Calculated properties

When AgAlF5 (C2/c) is calculated with DFT-r2SCAN, the volume is 13 Å³ per atom.
We ran r2SCAN+rVV10 on CsV2HS2 (P-3m1) and found that its volume is 18 Å³ per atom.
We ran DFT-r2SCAN on TiW4C5 (R-3m) and found that its volume is 10 Å³ per atom.
We ran r2SCAN+U on LiCuNiF6 (R3) and found that its volume is 11 Å³ per atom.
When CrMoO4 (Cmmm) is calculated with PBE+U, the volume is 11 Å³ per atom.
When Na4Hg3Sn (R-3m) is calculated with DFT-r2SCAN, the volume is 24 Å³ per atom.
When Ba2Mn2O5 (C2) is calculated with DFT-r2SCAN, the volume is 14 Å³ per atom.
When La2NiCrO6 (P2_1/c) is calculated with r2SCAN+U, the volume is 12 Å³ per atom.
When MoZn3 (Pm-3m) is calculated with DFT-r2SCAN, the volume is 14 Å³ per atom.
When MnO3 (P4/mmm) is calculated with r2SCAN+U, the volume is 12 Å³ per atom.
We ran DFT-r2SCAN on CrPdAu3 (Cmcm) and found that its volume is 16 Å³ per atom.
We ran r2SCAN+rVV10 on BeB2 (F-43m) and found that its volume is 7 Å³ per atom.
We ran r2SCAN+U on Rb2CeF6 (Cmcm) and found that its volume is 17 Å³ per atom.
We ran DFT-PBE on TmPtAl (P-62m) and found that its volume is 19 Å³ per atom.
When MnGaSiN3 (Cc) is calculated with DFT-r2SCAN, the volume is 11 Å³ per atom.
When CaEu2Cl6 (P-3) is calculated with DFT-r2SCAN, the volume is 25 Å³ per atom.
We ran DFT-PBE on Pb3WO6 (Cmc2_1) and found that its volume is 21 Å³ per atom.
When CoNiP (F-43m) is calculated with DFT-r2SCAN, the volume is 11 Å³ per atom.
When Rb2GeF6 (P-3m1) is calculated with PBE0, the volume is 16 Å³ per atom. As measured, Rb2GeF6 (P-3m1) has a volume of 15.61 Å³/atom (diffraction).
When SrPb4Te5 (I4/mmm) is calculated with r2SCAN+rVV10, the volume is 35 Å³ per atom.
When Tl4WO5 (Aea2) is calculated with DFT-r2SCAN, the volume is 24 Å³ per atom.
We ran DFT-HSE06 on InTa7O19 (P-6c2) and found that its volume is 12 Å³ per atom.
When CaGdIn2 (P4/mmm) is calculated with DFT-r2SCAN, the volume is 28 Å³ per atom.
When LiAuS (Cmme) is calculated with r2SCAN+rVV10, the volume is 19 Å³ per atom. When LiAuS (Fddd) is measured, the volume is 18.69 Å³/atom (153 K, diffraction).
We ran r2SCAN+rVV10 on Cs2RbCl3 (P4/mmm) and found that its volume is 33 Å³ per atom.
When Mg4PdPt (I4/mcm) is calculated with DFT-PBE, the volume is 20 Å³ per atom.
We ran DFT-r2SCAN on RbCr(CO3)2 (R-3) and found that its volume is 13 Å³ per atom.
When GaCrSe2 (R-3m) is calculated with DFT-r2SCAN, the volume is 21 Å³ per atom.
We ran r2SCANh on Na4TiS4 (I-42m) and found that its volume is 27 Å³ per atom.
We ran DFT-r2SCAN on CrPtSb (P213) (no spin) and found that its volume is 19 Å³ per atom.
We ran HSE06+D3 on BeSnF4 (P2_1/m) and found that its volume is 14 Å³ per atom.
When K2AgVSe4 (Fddd) is calculated with DFT-PBE, the volume is 30 Å³ per atom. When it is measured, the volume is 28.67 Å³/atom (diffraction).